{"compound": "MgCaTe2", "space_group": "#123", "method": "DFT-PBEsol", "mean atomic volume [Å3/atom]": 28.7}
{"compound": "Ru3InSi2", "space_group": "#123", "method": "PET-MAD-S 1.6 (machine-learned potential)", "mean atomic volume [Å3/atom]": 13.8}
{"compound": "InYAl", "space_group": "#194", "method": "DFT-r2SCAN", "mean atomic volume [Å3/atom]": 23.0}
{"compound": "Fr2ZnF5", "space_group": "#123", "method": "DFT-HSE06", "mean atomic volume [Å3/atom]": 23.2}
{"compound": "Sr2YScPt4Zn2", "space_group": "#21", "method": "DFT-PBEsol", "mean atomic volume [Å3/atom]": 21.4}
{"compound": "SiGe", "space_group": "P-4m2", "system": "+2% uniaxial strain along [100]", "method": "DFT-r2SCAN", "mean atomic volume [Å3/atom]": 21.6}
{"compound": "PtRh4Au4", "space_group": "#139", "method": "DFT-HSE06", "remark": "doubtful", "mean atomic volume [Å3/atom]": 15.7}
{"compound": "KF3", "space_group": "R-3m", "method": "DFT-r2SCAN", "mean atomic volume [Å3/atom]": 14.4}
{"compound": "Tl2TaSI5", "space_group": "#107", "method": "DFT (LDA)", "mean atomic volume [Å3/atom]": 33.2}
{"compound": "CaRhSn", "space_group": "#129", "method": "DFT-HSE06", "mean atomic volume [Å3/atom]": 23.2}
{"compound": "K2HOCl", "space_group": "#11", "system": "-1% uniaxial strain along [001]", "method": "DFT-r2SCAN", "mean atomic volume [Å3/atom]": 20.9}
{"compound": "NaSe", "space_group": "#12", "method": "DFT-PBEsol", "mean atomic volume [Å3/atom]": 24.2}
{"compound": "Ba3Ta2O8", "space_group": "#166", "method": "DFT-PBEsol", "mean atomic volume [Å3/atom]": 17.1}
{"compound": "Ta2CN", "space_group": "P3m1", "system": "-3% biaxial strain in the (0001) plane", "method": "DFT-PBEsol", "mean atomic volume [Å3/atom]": 12.8}
{"compound": "NiAs-type NbS", "space_group": "P63/mmc", "system": "-1% uniaxial strain along [1-100]", "method": "DFT-HSE06", "mean atomic volume [Å3/atom]": 15.2, "experiment": "unstrained NbS (P63/mmc): volume = 15.42 Å³/atom (diffraction)"}
{"compound": "MgHg3S3Te", "space_group": "#31", "method": "DFT-HSE06", "mean atomic volume [Å3/atom]": 27.3}
{"compound": "SnGeSi8C2", "space_group": "#8", "method": "DFT-PBEsol", "mean atomic volume [Å3/atom]": 17.6}
{"compound": "CuBC4N4", "space_group": "P-43m", "system": "-1.5% uniaxial strain along [001]", "method": "MACE-MPA-0 (machine-learned potential)", "mean atomic volume [Å3/atom]": 15.4}
{"compound": "Sc3CuNi2", "space_group": "#123", "method": "vdW-DF3-opt2", "mean atomic volume [Å3/atom]": 15.8}
{"compound": "V3Mn6Zn2Cd", "space_group": "#65", "method": "DFT-PBEsol", "remark": "doubtful", "mean atomic volume [Å3/atom]": 12.6}
{"compound": "LaBi2O4Br", "space_group": "#123", "method": "r2SCAN+D3(BJ)", "mean atomic volume [Å3/atom]": 18.2}
{"compound": "AlB2-type WB2", "space_group": "#191", "method": "DFT (LDA)", "mean atomic volume [Å3/atom]": 8.5, "experiment": "volume = 8.03 Å³/atom (diffraction)"}
{"compound": "TiTaIn2", "space_group": "P4/mmm", "method": "DFT-r2SCAN", "mean atomic volume [Å3/atom]": 19.1}
{"compound": "LaGaSe2", "space_group": "#166", "method": "PET-OMat-S (machine-learned potential)", "mean atomic volume [Å3/atom]": 30.0}